First-principles data

| crystal | space group | system | theory | atomic volume [Å³/atom] | lab value |
|---|---|---|---|---|---|
| monoclinic KY2NbO6 | No. 12 | - | r2SCAN+rVV10+SOC | 13.8 | - |
| Pb3Si2C3 | Fmm2 | - | DFT-r2SCAN | 19.7 | - |
| MoFeCoSi | F-43m | - | DFT-r2SCAN | 12.0 | - |
| tetragonal Pt2Ni2AgIrAl6 | No. 107 | - | DFT-PBEsol | 13.5 | - |
| hexagonal NaBC | No. 194 | - | DFT (LDA) | 9.1 | - |
| rhombohedral CaAuAl4Ge2 | No. 166 | - | DFT-PBEsol | 20.0 | - |
| tetragonal CsAuC2 | No. 123 | - | DFT-PBEsol | 28.9 | - |
| orthorhombic TaW2MoP4 | No. 25 | - | SCAN | 14.5 | - |
| MgMnC2O6 | R-3 | -0.5% biaxial strain in the (10-10) plane | DFT-r2SCAN | 9.7 | - |
| 1T-HfSe2 | P-3m1 | - | DFT (LDA) | 23.1 | - |
| tetragonal CsRbCaBr4 | No. 107 | - | DFT-r2SCAN | 40.4 | - |
| cubic strontium yttrium oxide | No. 227 | - | DFT-PBEsol | 16.4 | SrY2O4 (Pnma): volume = 14.58 Å³/atom (diffraction) |